Computed values

| crystal | symmetry | theory | remark | result | lab value |
|---|---|---|---|---|---|
| La3Ru2Cu | Pnma | DFT-r2SCAN | - | volume 23 Å³/atom | - |
| GeAsS3F | C2/m | r2SCAN+rVV10 | - | net magnetic moment 0.0 μB/atom | - |
| tetradymite-type Sb2Te2Se | - | DFT-HSE06 | - | computed band gap 0.4 eV | band gap = 0.34 eV (296 K, optical transmission) |
| Cs15Ca16NiI16Br32 | Cm | r2SCAN0 | the magnetic order is undecided | largest atomic moment 0.97 μB; magnetisation 0.00 T | - |
| BiCd2Br2 | P21/c | r2SCAN+D4 | - | net magnetic moment 0.0 μB/atom | - |
| BaSr3In2O6Cl2 | Cmm2 | r2SCAN+rVV10 | - | net magnetic moment 0.0 μB/atom | - |
| Cu2Mg13O16 | C2/m | r2SCAN+U+rVV10 | - | density 3.92 g/cm³; energy above competing phases 64 meV/atom | - |
| (0001) ScInSe2 surface | R-3m | r2SCAN+rVV10 | - | ionization energy 4.3 eV | - |
| Ra6HgAs2 | C2/m | r2SCAN+D4 | - | density 5.57 g/cm³ | - |
| CoNi2Cu4 | R-3m | DFT-r2SCAN | the magnetic order is undecided | largest atomic moment 2.02 μB; magnetisation 0.48 T; size of the spin polarisation at Fermi level 53 %; lead of parallel spins over the best other order 0.0 meV per magnetic atom | - |
| Li4Sr2CaSi2N6 | C2/m | DFT-r2SCAN | - | density 3.49 g/cm³; energy above competing phases 39 meV/atom; cohesive energy 4.40 eV/atom | - |
| GeO | P212121 | DFT-HSE06 | - | net magnetic moment 0.0 μB/atom | - |